Calculated properties

Task: estimate the PBE+U result for MgGdP₂ in No. 141.
Answer: largest spin moment on one atom 6.910 μB

Q: What does PBE0 give for KNaMnF4 in I4mm?
A: The largest spin moment on one atom is 4.171 μB.

Task: estimate the WC result for HfNiGe in No. 216 (fixed HfNiSn cell).
Answer: largest spin moment on one atom 0.000 μB

Task: estimate the DFT-LDA result for a sheet of nickel bromide (NiBr₂) (fixed NiCl₂ cell).
Answer: largest spin moment on one atom 1.260 μB

Task: estimate the DFT (PBE) result for Mn₆SnBi in No. 187 ((11-20)-plane biaxial strain: -3%, cell clamped out of plane).
Answer: largest spin moment on one atom 1.677 μB, energy relative to the unstrained cell 28.41 meV/atom and mean in-plane stress, positive in tension -11.77 GPa

Task: estimate the DFT (PBE) result for Co₂AuGe₂ in No. 51.
Answer: largest spin moment on one atom 0.090 μB

Q: What does DFT (PBE) give for Co₃Ag₃Sn₂ in No. 25 (+1% equibiaxial strain in (100)) (remark: doubtful: the k-mesh, or the interpolation on it, may be too coarse)?
A: The largest spin moment on one atom is 1.597 μB.

Task: estimate the DFT-LDA result for spinel manganese thiochromite (remark: not the ground state).
Answer: largest spin moment on one atom 4.034 μB
Measurements on it find an ordered moment of 4.7 μB (powder, for Mn, 4.2 K, neutron diffraction).

Task: estimate the optB88-vdW+U result for cubic rubidium hexafluoromanganate(IV) (-1.6% equibiaxial strain in (111)).
Answer: largest spin moment on one atom 2.902 μB

Task: estimate the DFT (PBEsol) result for CuCoO2 in P4/mmm (remark: not the ground state).
Answer: largest spin moment on one atom 2.231 μB

Task: estimate the PBE+U result for RbCoAlF6 in Imma.
Answer: largest spin moment on one atom 2.800 μB

Q: What does DFT (PBEsol) give for barium manganite (BaMnO₃) in No. 186 (+0.75% equibiaxial strain in (0001))?
A: The largest spin moment on one atom is 2.693 μB, the energy relative to the unstrained cell is 0.641 meV/atom and the mean in-plane stress, positive in tension is 1.446 GPa.
When unstrained BaMnO3 (hexagonal, P63/mmc) is measured, the ordered moment is 3 μB (for Mn, 1.8 K).

Task: estimate the PBE+U result for Ag₂Tl₃MnF₉ in No. 26.
Answer: largest spin moment on one atom 3.170 μB

Q: What does PBE+U give for MgEu₂Ga₂ in No. 127?
A: The largest spin moment on one atom is 6.810 μB.

Q: What does DFT (PBEsol) give for rhombohedral BiFeO3 in R3c?
A: The largest spin moment on one atom is 3.610 μB.
Experiment gives it an ordered moment of 3.7 μB (perovskite, for Fe, neutron diffraction).

Task: estimate the r2SCAN meta-GGA result for Pb3V4O13 in R3m.
Answer: largest spin moment on one atom 0.000 μB

Task: estimate the PBE+U result for KCr₂F₇ in No. 65.
Answer: largest spin moment on one atom 2.900 μB

Task: estimate the PBE+U result for Cs₃VF₈ in No. 186.
Answer: largest spin moment on one atom 0.000 μB

Task: estimate the r²SCANh result for thallium manganese fluoride (TlMnF₃) in No. 221 (uniaxial [001] strain of +2.25%, laterally clamped).
Answer: largest spin moment on one atom 4.616 μB
Measurements on unstrained TlMnF3 (cubic perovskite, Pm-3m) find an ordered moment of 4.9 μB (for Mn, 4.2 K, neutron diffraction).

Q: What does LDA (VWN)+U give for a sheet of cobalt chloride (CoCl₂) (biaxially strained in plane by +1.2%)?
A: The largest spin moment on one atom is 2.649 μB.

Task: estimate the PBE+U result for Ba3B2Mn3O12 in P-62m.
Answer: largest spin moment on one atom 3.240 μB

Q: What does DFT (PBE) give for La₂RuAlO₆ in No. 123 (P = 4 GPa) (remark: doubtful)?
A: The largest spin moment on one atom is 0.318 μB.

Q: What does DFT-LDA give for KFeSe2 in C2/c?
A: The largest spin moment on one atom is 2.862 μB.
In the lab, KFeSe2 (C2/c) shows an ordered moment of 3 μB (powder, for Fe, neutron diffraction).

Task: estimate the PBE0 result for TiGaCl₆ in No. 146.
Answer: largest spin moment on one atom 0.807 μB

Task: estimate the HSE06 hybrid DFT result for RbNiCl3 in P63/mmc (-3% biaxial strain in the (0001) plane, other dimensions held).
Answer: largest spin moment on one atom 1.617 μB
Experimentally, unstrained RbNiCl3 (P63/mmc) has an ordered moment of 1.3 μB (for Ni, extrapolated to 0 K, neutron diffraction).

Task: estimate the PW91 result for MnCo₃PbGa₃ in No. 146 (+1% equibiaxial strain in (0001)).
Answer: largest spin moment on one atom 3.073 μB

Task: estimate the HSE06 hybrid DFT result for La₂FeAlO₆ in No. 148.
Answer: largest spin moment on one atom 0.977 μB

Task: estimate the DFT (PBEsol) result for Fe₂CoNi₂ in No. 107.
Answer: largest spin moment on one atom 2.375 μB

Task: estimate the r2SCAN meta-GGA result for La3Ni5HfO14 in P321.
Answer: largest spin moment on one atom 1.910 μB

Q: What does r2SCAN meta-GGA give for a sheet of manganese(II) iodide (MnI₂) (fixed MgI₂ cell)?
A: The largest spin moment on one atom is 4.371 μB.

Task: estimate the PBE+U result for Gd₃FeSi₃ in No. 12.
Answer: largest spin moment on one atom 7.040 μB

Task: estimate the PBE+U result for AuNiF₄ in No. 65.
Answer: largest spin moment on one atom 1.810 μB